Computed values

- orthorhombic GeO6Si2 (C222), at p = 7.5 GPa: GGA-PBEsol volume change -6.006 %
- hexagonal MgSe (P6_3mc): r2SCAN+D4 calculated bandgap energy 3.38 eV [experiment: MgSe (zinc blende, F-43m): band gap 4.05 eV (300 K)]
- rhombohedral Sb2Te3 (R-3m), at p = 1 GPa: PET-MAD-S 1.6+D3(BJ) (machine-learned potential) mean atomic volume 31.8 A^3/atom [experiment: Sb2Te3 (R-3m) at ambient pressure: volume 31.24 Å³/atom (diffraction)]
- Cl2Mn, 2D form: GGA-PBE E_vac − E_VBM 6.37 eV
- cubic Ag2O (Pn-3m), -1% (001) biaxial strain: PET-OMat-S (machine-learned potential) ΔE vs. the undeformed cell -0.094 meV atom⁻¹, average in-plane stress (tensile positive) 0.079 GPa
- wurtzite GaSb: PBEsol+D4 ΔEf -0.07 eV per atom [experiment: GaSb (F-43m): formation enthalpy -41.9 kJ/mol]
- orthorhombic GeO4Sn (Pmn2_1): PET-OMat-S+D3(BJ) (machine-learned potential) mean atomic volume 11.0 A^3/atom
- Hg5SeTe4 (I4/mmm), on the lattice of Pb5SeTe4: HSE06 calculated bandgap energy 0.00 eV
- Pb2TeSe5 (C2/c): GGA-PBEsol mass per unit volume 6.922 g/cm³, mean nearest-neighbour (NN) spacing 2.713 Å, unit-cell parameter a 15.44 Å, lattice parameter b 7.141 Å, c lattice constant 10.12 Å, angle between the a and c axes of the conventional cell 126.3 °
- tetragonal O5Sn3Zn2 (I4/mmm): LDA (remark: without LO-TO splitting) highest Γ-point phonon frequency 567 1/cm
- orthorhombic Al4As3P (Pmm2), +3% biaxial strain in (001), no Poisson relaxation: GFN1-xTB (tight binding) ΔE vs. the undeformed cell 16.58 meV atom⁻¹, average in-plane stress (tensile positive) 3.816 GPa
- L10 NiPd: PET-OMat-S (machine-learned potential) mean atomic volume 13.2 A^3/atom
- monoclinic AgAuIn4Sn4 (C2): GGA-PBEsol unit-cell parameter a 6.429 Å, lattice parameter b 11.99 Å, c lattice constant 6.363 Å, mass per unit volume 8.387 g/cm³, mean nearest-neighbour (NN) spacing 2.841 Å, angle between the a and c axes of the conventional cell 90.16 °
- rock-salt GaN: GGA-PBEsol bulk modulus 232 GPa [experiment: bulk modulus 208 GPa (NaCl type, bulk material, high-pressure phase, high-pressure X-ray diffraction)]
- Ga6Te3SeS2, sheet: HSE06@PBE (remark: doubtful) E_vac − E_VBM 5.75 eV
- rhombohedral CrRu3Si4 (R3): r²SCAN net spin moment 0.25 μB per atom
- orthorhombic AlAs3Ga2 (Imm2): r²SCAN mean atomic volume 22.8 A^3/atom
- HfSSe, 2D form, uniaxial Δa/a0 = +1.6%, with a the shortest lattice vector: GGA-PBEsol mean nearest-neighbour (NN) spacing 2.565 Å, geometric thickness (center to center of the outermost atoms) 2.989 Å, shortest Hf–neighbor distance in the first coordination shell 2.521 Å, longest Hf bond length in the first coordination shell 2.668 Å, in-plane transverse strain -0.319 %
- monoclinic GeNiSiV (Pm): SevenNet-0 (machine-learned potential) (remark: without LO-TO splitting) highest Γ-point phonon frequency 396 1/cm
- IrRhAg6 (P-6m2): PET-OMAD-S (machine-learned potential) mean atomic volume 15.9 A^3/atom
- orthorhombic CrF5Ga (Immm): GGA-PBEsol near-Fermi-level density of states (DOS, window half-width ≈ 0.2 eV) 0.174 states/eV per atom, near-EF spin polarization 100 %, max. atomic spin moment ms 3.475 Bohr magnetons
- CuAu-I ordered InGaAs2 (P-4m2): r²SCAN (remark: doubtful: so small a gap may close between the k-points) calculated bandgap energy 0.05 eV [experiment: Ga0.5In0.5As (alloy, F-43m): band gap 0.81 eV]
- trigonal HgTe (P3_221), at p = 0.5 GPa: r²SCAN volume change -3.013 %
- trigonal CoIrRu2 (P3m1), -1% (0001) biaxial strain: MACE-MPA-0 (machine-learned potential) mean atomic volume 13.2 A^3/atom